Within r²SCAN, a neutral S-on-Re antisite in MoRe<sub>3</sub>S<sub>4</sub>Te<sub>4</sub> (space group R3m) (48-site supercell) is found to have a mean density of states in a window of roughly ±0.4 eV centred on E_F of 0.289 states/eV per atom.
A 2D sheet of tungsten disulphide (space group P63/mmc) (3 ML) was studied in DFT-LDA, where its E_vac − E_CBM equals 4.31 eV. Measurements on WS2 (R3m) find an electron affinity of 3.62 eV (film, 1 layer, inverse photoemission with UPS).
Within AM05, the neutral point defect V(O) (next to 2 Zr) in PZT 50/50 (space group Pm) (pure-element reservoirs, 30-atom supercell) is found to have an E_form of 5.16 eV.
HfZrTiN3 (space group Fmm2) was studied in r²SCAN, where its V/N equals 11.2 A^3/atom.
The (100) surface of PdF4 (space group I41md) (6.6 Å film) was studied in GGA-PBEsol, where its average nearest-neighbour interatomic distance equals 1.895 Å, its film thickness (nucleus to nucleus) equals 6.083 Å and its shortest nearest-neighbor distance equals 1.850 Å.
Within GGA-PBE, a neutral Te-on-Se antisite in Cr2SeTe (space group P-3m1) (32-atom cell) is found to have a mean density of states in a window of roughly ±0.4 eV centred on E_F of 0.559 states/eV per atom, a spin polarization ratio near the Fermi energy of 54.04 %, a total magnetic moment per cell of 62.54 Bohr magnetons and a maximum local spin moment of 3.654 Bohr magnetons.
Within GGA-PBEsol, a (110) slab of AlFe2Si (space group Fm-3m) (film 5.9 angstroms in thickness) (remark: doubtful) is found to have a work function φ of 4.89 eV.
The neutral point defect V(Ba) (site 1 of 2) in Ba3CaF4Cl4 (space group I4mm) (pure-element reservoirs, 24-atom supercell) was studied in r2SCAN+D4, where its E_form equals 10.34 eV.
The point defect O(N) (next to 1 Ga and 5 Sc) in Sc3InGa2N6 (space group Cm) (1 out of 12) was studied in GGA-PBE (remark: doubtful: it includes the strain energy of another functional's geometry), where its ΔE_sub equals -1.98 eV.
Si substituting for Ga (site 2 of 2) in In2Ga2AlSb5 (space group C2) (1 in 6) was studied in GGA-PBEsol, where its calculated energy of the lowest unoccupied state relative to the highest occupied state equals 0.000 eV.
Within WC, VNbO4 (space group I41md) is found to have a mean density of states in a window of roughly ±0.4 eV centred on E_F of 0.406 states/eV per atom, a spin polarization ratio near the Fermi energy of 94.40 % and a maximum local spin moment of 1.692 Bohr magnetons.
Within PBE+D3(BJ), ordered Cd0.5Zn0.5S (space group P3m1) (remark: doubtful: it includes the strain energy of another functional's geometry) is found to have a formation energy per atom of -0.73 eV atom⁻¹.
Within GGA-PBEsol, the point defect Au(Pt) (next to 5 In and 3 Mg) in MgPt2In3 (space group R3m) (1 out of 8) (remark: doubtful: it includes the strain energy of another functional's geometry) is found to have a ΔE_sub of 0.58 eV.
The neutral point defect V(N) in rock-salt scandium mononitride (space group Fm-3m) (32-atom simulation cell, N-rich chemical potentials) was studied in AM05 (remark: doubtful: it includes the strain energy of another functional's geometry), where its E_form equals 3.29 eV.
Within GGA-PBE, a neutral Te vacancy (next to 4 Cd) in Cd4MnTe5 (space group I-4) (30-atom cell) is found to have a total magnetic moment per cell of 15 Bohr magnetons and a maximum local spin moment of 4.648 Bohr magnetons.
Within DFT-LDA, ordered BeSe0.5S0.5 (space group P-4m2) is found to have a V/N of 15.1 A^3/atom.
NiCu2 (space group Immm) was studied in SevenNet-0 (machine-learned potential), where its V/N equals 11.4 A^3/atom.
A neutral P-on-Co antisite in CoP3 (space group Im-3) (32-atom cell, Co-rich) was studied in GGA-PBE (remark: doubtful: it includes the strain energy of another functional's geometry), where its E_form equals 4.45 eV.
The neutral point defect N(i) in face-centered cubic palladium (simulation box of 27 atoms) was studied in GGA-PBEsol, where its max. displacement of host atoms equals 0.058 Å.
A (110) slab of zinc-blende gallium(III) phosphide (film 5.8 angstroms in thickness) was studied in r²SCAN, where its ionization potential equals 5.68 eV. When it is measured, the ionisation energy is 5.95 eV ((110) face).
Ag2Bi2TeSCl4 (space group Amm2) was studied in GGA-PBEsol, where its orientationally averaged effective hole mass (harmonic average) equals 0.965 m0.
CuAl2-type Ta2Ni (space group I4/mcm) was studied in EAM (force field), where its V/N equals 15.4 A^3/atom. Measurements on it find a volume of 15.69 Å³/atom (diffraction).
Within GGA-PBE, the (010) surface of SrCaSi (space group Pnma) (7.3 Å film) is found to have a calculated energy gap of 0.18 eV.
Within r²SCAN, the point defect C(B) in AlB2-type yttrium diboride (doped with 25% carbon) is found to have a mean density of states in a window of roughly ±0.4 eV centred on E_F of 0.232 states/eV per atom.